First-principles data

Crystal, Space group, System, Functional, Remark, Result, experimental value
thortveitite-type Sc2Si2O7, -, -, r²SCAN+rVV10, -, volume 11 Å³ per atom, volume 11.47 Å³/atom (diffraction)
Pt5Se6Te4, P3m1, at 1.5 GPa, BEEF-vdW, -, volume 23 Å³ per atom, -
RbRuF6, R-3m, -, GGA-PBEsol, -, largest spin moment on one atom 1.723 μB, -
ordered Mg0.2Zn0.8O, C2/m, -, GGA-PBEsol, -, mean electron mass 0.22 electron masses, -
tetragonal VIr, -, "(100) biaxial strain, ε = +1%", HSE06, -, volume 14 Å³ per atom, unstrained VIr (P4/mmm): volume 14.00 Å³/atom (diffraction)
InGa3Al2Sb6, C222, -, PET-OMAD-S+D3(BJ) (machine-learned potential), -, volume 29 Å³ per atom, -
CaIn2SnO6, R3, "(10-10) biaxial strain, ε = -0.75%", GGA-PBEsol, -, "energy relative to the unstrained cell 1.004 meV/atom; mean in-plane stress, positive in tension -1.654 GPa", -
CaZnTa2N2O4, I-42m, -, GGA-PBEsol, doubtful, mean electronic relative permittivity 9.209; long-wavelength refractive index (mean over directions) 3.035, -